DFT results

compound  space group  functional  remark  result  experiment
SrCrF₄  I4/mcm  HSE06  -  computed least direct gap 4.99 eV  -
Y₃IrS₆  Ia3̄  HSE06  -  computed least direct gap 1.76 eV  -
CsSmS₂  P6₃/mmc  HSE06  4f levels left out  computed least direct gap 3.62 eV; computed band gap with spin-orbit coupling 3.04 eV  -
ytterbium monoxide (YbO)  Fm3̄m  HSE06  -  computed least direct gap 0.75 eV  YbO (Fm-3m): band gap 0.25 eV (film, optical absorption)
thallium perrhenate (TlReO₄)  I4₁/amd  HSE06  -  computed least direct gap 4.31 eV; computed band gap with spin-orbit coupling 4.20 eV  -
GeSbO₃(AsO₄)  P1̄  r²SCAN+rVV10  -  computed least direct gap 3.16 eV  -
SrAg₇FeV₇F₄₈  Cm  r²SCANh  -  computed least direct gap 0.38 eV; density 3.76 g/cm³; energy above competing phases 25 meV/atom  -
LiZn₂AlS₄  Pmn2₁  HSE06  -  computed least direct gap 4.13 eV; density 3.06 g/cm³; energy above competing phases 3 meV/atom  -
CuNbWO₆  P4̄2₁m  HSE06  -  computed least direct gap 1.68 eV  -
LiGdHg₇Cd₇Te₈Se₈  P1  HSE06  -  computed least direct gap 0.84 eV  -
4H-zinc sulphide  -  HSE06  -  computed least direct gap 3.41 eV  band gap 3.85 eV (4H)
SnTa₂O₆  C2  r²SCAN  -  computed least direct gap 2.96 eV  -
tin sesquioxide (Sn₂O₃)  R3̄  HSE06  -  computed least direct gap 3.54 eV; computed band gap with spin-orbit coupling 3.52 eV; density 5.03 g/cm³; energy above competing phases 47 meV/atom  -
Tl3Y5O12  Pba2  HSE06  -  computed least direct gap 2.54 eV; density 7.01 g/cm³; energy above competing phases 19 meV/atom  -
Gd₁₂Al₁₆Si₃O₄₈  R3  HSE06  -  computed least direct gap 5.29 eV  -
Ba₃Ti₂Ta₂O₁₂  Pn3̄m  HSE06  -  computed least direct gap 3.39 eV; density 6.97 g/cm³; energy above competing phases 57 meV/atom  -
Cu₂ThZrN₂Se₂  Pmma  HSE06  -  computed least direct gap 1.56 eV; computed band gap with spin-orbit coupling 1.46 eV; density 7.74 g/cm³; energy above competing phases 47 meV/atom  -
Cs2NaYH6  Fm-3m  HSE06  -  computed least direct gap 4.01 eV; density 3.19 g/cm³  -
RbSrAuTe  P4/mmm  HSE06  -  computed least direct gap 2.38 eV  -
Cs₂SiTe₃  C2/m  HSE06  -  computed least direct gap 1.95 eV  -
Cs₂CaZrO₄  P2/c  HSE06  -  computed least direct gap 4.00 eV  -
Bi₂Mg₄O₉  P3̄c1  PBEsol  -  computed least direct gap 1.37 eV  -
Te₄O₉  R3̄  HSE06  -  computed least direct gap 3.80 eV; computed band gap with spin-orbit coupling 3.60 eV  -
AgZnBeAlTe₄  I4̄  HSE06  -  computed least direct gap 2.50 eV  -